Simulation summary

CsAgCl2 in Cmcm | optB86b-vdW | volume per atom: 29 Å3/atom; vs lab value: volume 29.84 Å³/atom (diffraction)
CsNi2As2 in C2/c | r²SCAN | volume per atom: 23 Å3/atom
Sr3Sc2O5Cl2 in I4/mmm | r²SCAN | volume per atom: 17 Å3/atom
Li23Mn11SbO36 in C2 | r2SCAN+U | volume per atom: 8 Å3/atom
Cu3MgScS4 in P-43m | r²SCAN | volume per atom: 19 Å3/atom
Ti3TaRe2Pd2 in P4/nmm | PBE | volume per atom: 16 Å3/atom
Cs6AuSbTe in P-6 | r2SCAN+rVV10 | volume per atom: 50 Å3/atom
iron telluride in C2/m | r2SCAN+rVV10 | volume per atom: 26 Å3/atom; vs lab value: FeTe (P63/mmc): volume 17.67 Å³/atom (diffraction)
In2ZrF6 in P-3m1 | r²SCAN | volume per atom: 21 Å3/atom
AgBi3Te3S2 in C2/m | PBE | volume per atom: 31 Å3/atom
KPdI3 in Cmmm | r2SCAN+rVV10 | volume per atom: 43 Å3/atom
Hg3Te2I2 in I213 | r2SCAN+rVV10 | volume per atom: 36 Å3/atom; vs lab value: Hg3Te2I2 (C2/c): volume 34.77 Å³/atom (diffraction)